DFT results

Crystal; Space group; Case; measured; Theory; Remark; E_form [eV atom⁻¹]
Sc2Ge2Se2S3; P3m1; -; -; rVV10; -; -1.16
ordered Mg0.5Hg0.5S; R3m; -; -; PET-OMat-S (machine-learned potential); -; -0.76
B6P5As; Cm; -; -; PET-MAD-S 1.6+D3(BJ) (machine-learned potential); -; -0.45
mixed-valence perovskite CsAuBr3; -; -; -; DFT-PBE; -; -1.00
Nb2AsP; Imm2; -; -; DFT-PBE; doubtful: it includes the strain energy of another functional's geometry; -0.82
Sc2AlN3; P-3m1; -; -; DFT-r2SCAN; doubtful: it includes the strain energy of another functional's geometry; -1.90
YGa3; P63/mmc; -; -; DFT-PBE; doubtful: it includes the strain energy of another functional's geometry; -0.53
KH2OBrCl2; Pc; -; -; DFT-PBEsol; -; -1.12
β-SbO2; -; -; Sb2O4 (phase not stated): formation enthalpy = -895.81 kJ/mol (298 K); DFT-PBEsol; -; -1.41
Sb2Sn2O7; Fd-3m; -; -; SevenNet-0 (machine-learned potential); -; -1.40
In4Ga2Se5S; Cm; -; -; PET-MAD-S 1.6+D3(BJ) (machine-learned potential); -; -0.68
zinc-blende AlN; -; -; AlN (P63mc): formation enthalpy = -76.5 kcal/mol, or -1.66 eV/atom (298 K); DFT-PBE; doubtful: it includes the strain energy of another functional's geometry; -1.38
Hf5ZrAlGaN2; Cm; -; -; DFT-PBEsol; -; -1.11
rock-salt ScS; Fm-3m; -; formation enthalpy = -413 kJ/mol, or -2.14 eV/atom (powder, 298 K, mass-loss Knudsen effusion); PET-OMAD-S (machine-learned potential); -; -2.03
HfSSe; P3m1; sheet, 1 layer; -; PET-MAD-S 1.6+D3(BJ) (machine-learned potential); -; -1.64
AuInSn; R-3m; -; -; SevenNet-l3i5 (machine-learned potential); -; -0.19
SnPtS2Se2; C2/m; -; -; optB86b-vdW; doubtful: it includes the strain energy of another functional's geometry; -0.48
WVO4; P21; -; -; DFT (LDA); doubtful: it includes the strain energy of another functional's geometry; -2.53
cubic Li2S; -; -; formation enthalpy = -441.4 kJ/mol (298.15 K); PET-MAD-S 1.6 (machine-learned potential); -; -1.53
ordered MgScAl0.5Ga0.5O4; Pm; -; -; SevenNet-l3i5 (machine-learned potential); -; -2.89
Rh2Co2NiPtAl6; Imm2; -; -; PET-OMat-S (machine-learned potential); -; -0.80
SeS11; C2; -; -; r²SCAN+rVV10; doubtful: it includes the strain energy of another functional's geometry; -0.05
ordered Cd0.5Hg0.5ZnPBr0.5Cl0.5; Cm; -; -; PET-OMAD-S (machine-learned potential); -; -0.40
anatase (TiO2); -; -; formation enthalpy = -939.7 kJ/mol (anatase, 298 K); DFT-PBE; -; -3.03